Simulation summary

Within GGA-PBEsol, HfTaMoSi6 (P2) (+3.6% biaxial strain in the (100) plane) is found to have an average volume per atom of 15.2 Å^3/atom.
PtPdTe2Se2 (Pm) (+2.4% uniaxial strain along [010]) was studied in GGA-PBEsol, where its average volume per atom equals 21.8 Å^3/atom.
Na2BiAsSnS6 (P3) was studied in DFT-LDA, where its average volume per atom equals 22.4 Å^3/atom.
MnReO3F2 (Cmcm) was studied in PBE+U, where its average volume per atom equals 13.8 Å^3/atom.
YNi4B (P6/mmm) was studied in GGA-PBEsol, where its average volume per atom equals 12.0 Å^3/atom.
Within SevenNet-0 (machine-learned potential), Ge5Si3 (P3m1) is found to have an average volume per atom of 22.3 Å^3/atom.
MnFe2Ni9 (P-3m1) was studied in MEAM (force field), where its average volume per atom equals 11.3 Å^3/atom.
copper dialuminide (I4/mmm) (-1.2% equibiaxial strain in (001)) was studied in GGA-PBEsol, where its average volume per atom equals 14.1 Å^3/atom. Experimentally, unstrained CuAl2 (I4/mcm) has a volume of 14.96 Å³/atom (diffraction).
cristobalite-type aluminium phosphate (I-4) was studied in GGA-PBE, where its average volume per atom equals 16.1 Å^3/atom. Experiment gives AlPO4 (P3121) a volume of 12.89 Å³/atom (diffraction).
Ni2GeSi (Pmc21) was studied in GGA-PBE, where its average volume per atom equals 13.0 Å^3/atom.
Within GFN1-xTB (tight binding), InGaN2 (P3m1) is found to have an average volume per atom of 15.0 Å^3/atom.
Within GGA-PBE, molybdenum (Im-3m) is found to have an average volume per atom of 15.8 Å^3/atom. Experiment gives it a volume of 15.59 Å³/atom (diffraction).
ScAlO3 (R3c) was studied in GGA-PBEsol, where its average volume per atom equals 9.8 Å^3/atom. Experiment gives ScAlO3 (Pnma) a volume of 9.30 Å³/atom (293 K, diffraction).
ZrTiTa2Ir4Si4 (Pm) (-3% biaxial strain in the (001) plane) was studied in PET-OMAD-S (machine-learned potential), where its average volume per atom equals 14.2 Å^3/atom.
NbSSe (R3m) was studied in PBE+D3(BJ), where its average volume per atom equals 19.7 Å^3/atom.
TiMoS4 (P-6m2) was studied in GFN1-xTB (tight binding) (remark: doubtful: it relaxed to a cell whose proportions differ from the given one's by over 8%), where its average volume per atom equals 17.6 Å^3/atom.
Within rSCAN, Al4PAs3 (P-43m) is found to have an average volume per atom of 22.3 Å^3/atom.
Within PET-OMat-S+D3(BJ) (machine-learned potential), Zn5S2Se2Te (R3m) is found to have an average volume per atom of 22.4 Å^3/atom.
Within PBE+D3(BJ), ZrSnS4 (P-3m1) is found to have an average volume per atom of 22.1 Å^3/atom.
Within SCAN, manganese(II) telluride (Fm-3m) (remark: not the ground state) is found to have an average volume per atom of 24.6 Å^3/atom. Measurements on MnTe (P63/mmc) find a volume of 25.20 Å³/atom (diffraction).
RhCo3Si4 (R3) (+0.8% equibiaxial strain in (0001)) was studied in MACE-MPA-0 (machine-learned potential), where its average volume per atom equals 11.6 Å^3/atom.
Within GGA-PBE, In2TeO (Ima2) is found to have an average volume per atom of 30.9 Å^3/atom.
Within GGA-PBEsol, CsPbIClBr (Pmmm) is found to have an average volume per atom of 41.7 Å^3/atom.
Within MACE-MPA-0+D3(BJ) (machine-learned potential), Mg2Zn3O5 (I-4m2) (at 12 GPa) is found to have an average volume per atom of 11.1 Å^3/atom.
Within r²SCAN, LiNbO3-type lithium tantalate (uniaxial strain ∥ [11-20]: -1.5%) is found to have an average volume per atom of 10.4 Å^3/atom. Experiment gives unstrained LiTaO3 (R3c) a volume of 10.56 Å³/atom (diffraction).
Within GGA-PBE, L1₂-ordered AgPt3 is found to have an average volume per atom of 16.0 Å^3/atom. When AgPt3 (Pm-3m) is measured, the volume is 14.83 Å³/atom (diffraction).
Within MACE-MPA-0+D3(BJ) (machine-learned potential), La2YScO6 (P3m1) is found to have an average volume per atom of 14.1 Å^3/atom.
Within GGA-PBE, WTiO4 (P21/c) (+1% uniaxial strain along [100]) is found to have an average volume per atom of 11.2 Å^3/atom.
WCr3O12 (Pm) (-1.5% biaxial strain in the (001) plane) was studied in rVV10, where its average volume per atom equals 12.1 Å^3/atom.
Within CHGNet 0.3.0+D3(BJ) (machine-learned potential), Ga4P3Sb (Amm2) is found to have an average volume per atom of 21.8 Å^3/atom.
Within PBE+D3(BJ), AgSbPCl (Amm2) (at 4.5 GPa) is found to have an average volume per atom of 19.9 Å^3/atom.
Within r²SCAN, rock-salt NaCl (Fm-3m) is found to have an average volume per atom of 21.7 Å^3/atom. As measured, NaCl (Fm-3m) has a volume of 21.99 Å³/atom (293 K, diffraction).